| Formula | Symmetry | System | experiment | Theory | Remark | Result |
|---|---|---|---|---|---|---|
| NbTiSe$_{4}$ (niobium titanium selenide) | Pmn2$_{1}$, No. 31 | - | - | LAK | doubtful: it includes the strain energy of another functional's geometry | enthalpy of formation -0.88 eV atom⁻¹ |
| Ag-Cu-Al compound Ag$_{2}$Cu$_{3}$Al$_{5}$ | C2/m, No. 12 | - | - | PBEsol | - | D(E) averaged from about 0.2 eV below to about 0.2 eV above E$_{F}$ 0.216 states/eV per atom |
| BaCaTi$_{2}$O$_{6}$ (barium calcium titanium oxide) | P4/mmm, No. 123 | ordering with P4/mmm symmetry, 67% of pairs unlike | - | PBEsol | - | energy relative to the Fm-3m ordering -6.762 meV atom⁻¹ |
| MgZnSi$_{2}$O$_{6}$ | Cm, No. 8 | - | - | MACE-MPA-0 (machine-learned potential) | - | minimum optical phonon frequency ω$_{min}$ at the Γ point (imaginary modes negative) 103.5 cm^-1 |
| TaNbSi | P3m1 | - | - | PBE | - | elastic constant C$_{13}$ 142.8 GPa; elastic constant C$_{33}$ 258.6 GPa; elastic constant C$_{44}$ 77.62 GPa; orientationally averaged unscreened plasma frequency 4.756 eV; Drude plasma frequency for light polarized in the basal plane 5.037 eV; product of resistivity and electron mean free path in the ab plane 12.02 10⁻¹⁶ Ω m² |
| W$_{2}$MoN$_{3}$ (tungsten molybdenum nitride) | P3m1, No. 156 | ε$_{biax}$ = -2% in the (0001) plane | - | r²SCAN+rVV10 | - | D(E) averaged from about 0.4 eV below to about 0.4 eV above E$_{F}$ 0.636 states/eV per atom |
| ReSSe | P6$_{3}$mc, No. 186 | - | - | rev-vdW-DF2 | - | lattice parameter along the a axis 3.156 angstrom; c 12.88 angstrom; density ρ 8.887 g/cc; average nearest-neighbour interatomic distance 2.443 angstrom; minimum first-shell coordination distance d$_{min}$ of S 2.372 angstrom; longest S bond length in the first coordination shell 2.372 angstrom |
| NbSiC$_{2}$ | P3m1, No. 156 | ε$_{biax}$ = +2% in the (0001) plane | - | LDA (VWN) | - | D(E) averaged from about 0.2 eV below to about 0.2 eV above E$_{F}$ 0.323 states/eV per atom |
| Co3Fe | P-3m1 | - | - | PBE | - | density ρ 8.721 g/cc; average nearest-neighbour interatomic distance 2.486 angstrom; lattice parameter along the a axis 2.500 angstrom; c 8.181 angstrom; average distance from the Fe site to its 12 nearest neighbors 2.513 angstrom |
| Cd$_{3}$Hg$_{2}$S$_{2}$Te$_{3}$ | Cm, No. 8 | - | - | LDA | - | calculated band gap 0.00 eV |
| AsSbSTe$_{2}$ | R3m, No. 160 | under 4 GPa pressure | - | LDA | - | volume per atom 24.0 Å³ per atom |
| cubic CaHfO$_{3}$ | - | under 4 GPa pressure | - | PBE | - | lattice parameter along the a axis 4.089 angstrom; density ρ 6.474 g/cc; average nearest-neighbour interatomic distance 2.214 angstrom; minimum first-shell coordination distance d$_{min}$ of Ca 2.891 angstrom; longest Ca bond length in the first coordination shell 2.891 angstrom; relative volume change -2.269 % |
| Ca$_{2}$In$_{2}$O$_{5}$ (calcium indium oxide) | Ima2, No. 46 | ε$_{biax}$ = -0.5% in the (001) plane | - | r2SCAN | doubtful | harmonic mean of the directional hole effective masses 0.919 m0 |
| KNa$_{2}$SbCl$_{6}$ | P4/m, No. 83 | - | - | PET-MAD-S 1.6 (machine-learned potential) | - | minimum optical phonon frequency ω$_{min}$ at the Γ point (imaginary modes negative) -122.8 cm^-1 |
| cubic CsO$_{4}$Cl | - | - | volume = 21.01 Å³/atom (diffraction) | PET-MAD-S 1.6 (machine-learned potential) | - | volume per atom 20.2 Å³ per atom |
| GaAlP$_{2}$ (gallium aluminum phosphide) | P3m1, No. 156 | +0.8% uniaxial strain parallel to [0001] | - | GFN1-xTB (tight binding) | - | volume per atom 22.0 Å³ per atom |
| γ′-NbCo$_{3}$ | - | under 7.5 GPa pressure | - | PBEsol | - | B$_{0}$ 297 GPa |
| Rh-Au-Pb compound RhAuPb$_{4}$ | I422, No. 97 | - | - | PBE | - | calculated band gap 0.00 eV |
| Rb$_{2}$NaYF$_{6}$ (rubidium sodium yttrium fluoride) | Fm-3m, No. 225 | at the lattice parameters of Cs$_{2}$NaYF$_{6}$ | - | PBE | - | effective mass of electrons 0.53 m0 |
| Ru$_{2}$SnSi (ruthenium tin silicide) | P-6m2, No. 187 | at the lattice parameters of Fe$_{2}$SnSi | - | PBE | - | D(E) averaged from about 0.4 eV below to about 0.4 eV above E$_{F}$ 1.058 states/eV per atom |
| W$_{2}$SeTe$_{3}$ | P-6m2, No. 187 | - | - | LDA | - | elastic constant C$_{33}$ 74.34 GPa; elastic constant C$_{44}$ 28.36 GPa; ν$_{VRH}$ 0.195 |
| Ti-Nb compound TiNb$_{7}$ | P2/m, No. 10 | - | - | SevenNet-0 (machine-learned potential) | - | volume per atom 18.1 Å³ per atom |
| Ag-Ni-Al compound AgNiAl$_{2}$ | P-6m2, No. 187 | - | - | PET-OMat-S (machine-learned potential) | - | minimum optical phonon frequency ω$_{min}$ at the Γ point (imaginary modes negative) 68.72 cm^-1 |
| MgCdSn$_{2}$O$_{6}$ (magnesium cadmium tin oxide) | R3, No. 146 | under 16 GPa pressure | - | PBE | - | lattice parameter along the a axis 5.334 angstrom; c 13.85 angstrom; density ρ 6.864 g/cc; average nearest-neighbour interatomic distance 2.032 angstrom; minimum first-shell coordination distance d$_{min}$ of Cd 2.159 angstrom; longest Cd bond length in the first coordination shell 2.457 angstrom |
| MgGeN$_{2}$ | P3m1, No. 156 | - | MgGeN2 (Pna21): band gap = 4.28 eV (film, optical transmittance) | PBE+D3(BJ) | - | calculated band gap 0.16 eV |
| In$_{3}$GaAlSb$_{5}$ (indium gallium aluminum antimonide) | Cm, No. 8 | - | - | SCAN | - | calculated band gap 0.00 eV |
| MoTiN$_{2}$ (molybdenum titanium nitride) | R-3m, No. 166 | at the lattice parameters of ZrTiN$_{2}$ | - | PBEsol | - | average nearest-neighbour interatomic distance 2.176 angstrom; average distance from the Mo site to its 6 nearest neighbors 2.227 angstrom |
| Fe-Pt-Pd compound Fe$_{2}$PtPd | Cmmm, No. 65 | under 2 GPa pressure | - | r2SCAN | - | D(E) averaged from about 0.2 eV below to about 0.2 eV above E$_{F}$ 0.577 states/eV per atom; avg. Fermi velocity v$_{F}$ 4.863 10⁵ m/s; DOS spin polarization near E$_{F}$ -51.52 %; highest spin moment of any atom 3.167 Bohr magnetons |
| GeSi4 | C2/m | - | Si0.8Ge0.2 (alloy, amorphous): optical gap = 1.62 eV (film, hydrogenated (a-Si1-xGex:H), glow discharge) | HSE06@PBE | - | calculated band gap 1.14 eV |
| Li$_{3}$PSeS$_{3}$ | Amm2, No. 38 | - | - | LDA | doubtful | harmonic mean of the directional hole effective masses 1.166 m0 |
| Nb$_{2}$CN | Imm2, No. 44 | - | - | PBEsol | - | D(E) averaged from about 0.2 eV below to about 0.2 eV above E$_{F}$ 0.498 states/eV per atom; avg. Fermi velocity v$_{F}$ 3.470 10⁵ m/s |
| diamond-cubic Ge | - | - | Vickers hardness = 7.5 GPa (single crystal, 300 K), longitudinal speed of sound = 5.41 km/s, transverse speed of sound = 3.207 km/s (cubic, 0 K), Debye temperature = 360 K (3-layer polytype, calorimetric, fitted where Cm = half of 3R) | PBE | - | Vickers hardness H$_{V}$ from an empirical formula 6.764 GPa; polycrystalline P-wave velocity 4.859 km s⁻¹; polycrystalline transverse sound velocity 2.979 km s⁻¹; Debye temperature Θ$_{D}$ from the average sound velocity 339.9 K |